{"compound": "Ag3BiSe2S2", "space_group": "C2", "method": "DFT-HSE06", "calculated VBM–CBM gap [eV]": 0.17}
{"compound": "CuMg7(O2)8", "space_group": "P-1", "method": "DFT-r2SCAN", "incompressibility [GPa]": 144}
{"compound": "Sr4Bi6O19", "space_group": "I23", "system": "point defect Mg_i", "method": "DFT-r2SCAN", "remark": "with one Bi atom pushed out of its site, with the framework broken", "Eb of one added Mg atom [eV]": 5.05}
{"compound": "(121) Cu2MgSnTe4 surface", "space_group": "I-4", "method": "DFT-r2SCAN", "surface energy σ [J/m2]": 0.40}
{"compound": "(100) Cu2HgSiTe2Se2 surface", "space_group": "C2", "method": "HSE06, as a correction to r²SCAN+rVV10", "HSE06 depth of the valence band maximum below the vacuum level [eV]": 4.93, "depth of the HSE06 conduction band edge below the vacuum level at the most stable surface [eV]": 4.09}
{"compound": "Gd3Pd4Si4", "space_group": "Immm", "method": "r²SCAN+rVV10", "average volume per atom [A^3/atom]": 18.7}
{"compound": "Ba2ThS6", "space_group": "P42/nmc", "method": "DFT-r2SCAN", "calculated direct gap Eg^dir [eV]": 1.62, "experiment": "band gap = 2.46 eV (optical measurement)"}
{"compound": "Ga2TeSe2", "space_group": "Cc", "method": "DFT-r2SCAN", "mass density [g/cm3]": 5.17, "E_hull (compound itself excluded from the hull) [meV atom⁻¹]": 41, "energy of cohesion [eV atom⁻¹]": 3.18}
{"compound": "YVO3", "space_group": "Pnma", "system": "(001) surface", "method": "r²SCAN+U", "surface energy σ [J/m2]": 1.64}
{"compound": "InAl2N3", "space_group": "Cmc21", "system": "point defect Mo_In", "method": "the study of a defect in HSE06 (in r²SCAN's lattice)", "donor level below the CBM (HSE06) [eV]": 0.03, "deepest defect energy level above the VBM or below the CBM, whichever is closer (DFT-HSE06) [eV]": 1.51}
{"compound": "(20-3) Tb3Co2Ge4 surface", "space_group": "C2/m", "method": "DFT-r2SCAN", "work function [eV]": 3.57}
{"compound": "(0001) Zr5CuSn3 surface", "space_group": "P63/mcm", "method": "DFT-r2SCAN", "work function [eV]": 3.44}